SnSi5 (space group P3m1), at the lattice parameters of GeSi5
functional: r²SCAN
bulk modulus: 116 GPa

ordered Mn2Ga0.5Al0.5B2 (space group C2/m)
functional: SevenNet-0 (machine-learned potential)
bulk modulus: 209 GPa

Cr3Fe3Bi2 (space group P-6m2)
functional: MACE-MPA-0 (machine-learned potential)
bulk modulus: 38 GPa

PtCu2Co2 (space group R3m)
functional: PET-OMat-S (machine-learned potential)
bulk modulus: 177 GPa

SnSi5Ge6 (space group Pmm2)
functional: GFN1-xTB (tight binding)
bulk modulus: 75 GPa

PbSiGe2 (space group P-4m2)
functional: GGA-PBE
remark: doubtful: differences from other cells or methods may come from unequal k-meshes, smearings or other settings
bulk modulus: 50 GPa

TiPtSi (space group F-43m), at the lattice parameters of TiNiSi
functional: GGA-PBE
bulk modulus: 333 GPa

BaPbTi2O6 (space group Fm-3m)
functional: r²SCAN
bulk modulus: 187 GPa

LiPtGa2 (space group Fm-3m)
functional: DFT-LDA
bulk modulus: 125 GPa

ordered Ca3Sn0.5Ge0.5O (space group P4/mmm)
functional: GGA-PBEsol
bulk modulus: 62 GPa

wurtzite AlP (space group P63mc)
functional: PET-MAD-S 1.6 (machine-learned potential)
bulk modulus: 82 GPa
measured: AlP (F-43m): bulk modulus = 95 GPa

LaAg (space group Pm-3m)
functional: GGA-PBE
bulk modulus: 51 GPa
measured: bulk modulus = 48.9 GPa (270 K, from measured elastic constants)

WNbSi2 (space group Immm)
functional: GGA-PBEsol
bulk modulus: 203 GPa

Mg2ZnSi2 (space group P2/c)
functional: PET-OMAD-S (machine-learned potential)
bulk modulus: 59 GPa

WMo2Pt6 (space group C2/m)
functional: PET-OMat-S (machine-learned potential)
bulk modulus: 267 GPa

ZrN (space group P6_3/mmc)
functional: PET-OMat-S (machine-learned potential)
bulk modulus: 230 GPa
measured: ZrN (Fm-3m): bulk modulus = 216 GPa (single crystal, from measured single-crystal elastic constants)